First-principles data

Ti8Fe3Ni (space group P422), on the lattice of Zr8Fe3Ni; r2SCAN meta-GGA (remark: without LO-TO splitting); highest-frequency Γ mode without LO–TO splitting: 249 cm⁻¹
In3SbTe2 (space group Immm), at 1.5 GPa; GGA-PBEsol (remark: without LO-TO splitting); highest-frequency Γ mode without LO–TO splitting: 137 cm⁻¹
monoclinic Ge2 Si1 Sn1 (space group Pm, monoclinic), uniaxial [010] strain of -1%; r2SCAN meta-GGA (remark: without LO-TO splitting); highest-frequency Γ mode without LO–TO splitting: 385 cm⁻¹
MoP2 (space group Cmc21), +1% biaxial strain in the (100) plane; GGA-PBEsol (remark: without LO-TO splitting); highest-frequency Γ mode without LO–TO splitting: 515 cm⁻¹
SnSi9 (space group I-4); GGA-PBEsol (remark: without LO-TO splitting); highest-frequency Γ mode without LO–TO splitting: 497 cm⁻¹
KLaS2 (space group R-3m), -1.5% uniaxial strain along [1-100]; SOGGA (remark: without LO-TO splitting); highest-frequency Γ mode without LO–TO splitting: 241 cm⁻¹
hexagonal Bi1 S2 Ti1 (space group P6̄m2, hexagonal), applied [112̄0]–[0001] shear of +1.8%; HSE06 hybrid DFT (remark: without LO-TO splitting); highest-frequency Γ mode without LO–TO splitting: 408 cm⁻¹
tetragonal In3 Ru1 (space group P4₂/mnm, tetragonal), (110) in-plane biaxial strain of +1.2%; GGA-PBEsol (remark: without LO-TO splitting); highest-frequency Γ mode without LO–TO splitting: 253 cm⁻¹
cinnabar-type mercury selenide, (112̄0) in-plane biaxial strain of -1.5%; DFT-LDA (remark: without LO-TO splitting); highest-frequency Γ mode without LO–TO splitting: 212 cm⁻¹; vs measured: unstrained HgSe (F-43m): highest zone-centre phonon 133 cm⁻¹ (90 K, Raman scattering)
rhombohedral Cd3 Te7 Zn4 (space group R3m, rhombohedral); PET-OMat-S (machine-learned potential) (remark: without LO-TO splitting); highest-frequency Γ mode without LO–TO splitting: 183 cm⁻¹
BaSnZnSb2 (space group Cmc21); GGA-PBEsol (remark: without LO-TO splitting); highest-frequency Γ mode without LO–TO splitting: 153 cm⁻¹
2H-molybdenum ditelluride (space group P6₃/mmc, hexagonal), uniaxially strained by -1.5% along [11̄00], zero transverse strain; r²SCAN+rVV10 (remark: without LO-TO splitting); highest-frequency Γ mode without LO–TO splitting: 295 cm⁻¹; vs measured: unstrained MoTe2 (P63/mmc): highest zone-centre phonon 290 cm⁻¹ (micro-Raman)
tetragonal Ge2 Rh2 Ti1 (space group I4/mmm, tetragonal); r2SCAN meta-GGA (remark: without LO-TO splitting); highest-frequency Γ mode without LO–TO splitting: 341 cm⁻¹
tetragonal Al1 N2 Sc1 (space group P4/mmm, tetragonal), (001) in-plane biaxial strain of -1.2%; GGA-PBEsol (remark: without LO-TO splitting); highest-frequency Γ mode without LO–TO splitting: 621 cm⁻¹
monoclinic Ca1 F1 O1 (space group C2/m, monoclinic); GGA-PBEsol (remark: without LO-TO splitting); highest-frequency Γ mode without LO–TO splitting: 898 cm⁻¹
tetragonal Bi1 Se4 Ta1 (space group I4₁/a, tetragonal); r²SCAN+D3(BJ)-ATM (remark: without LO-TO splitting); highest-frequency Γ mode without LO–TO splitting: 261 cm⁻¹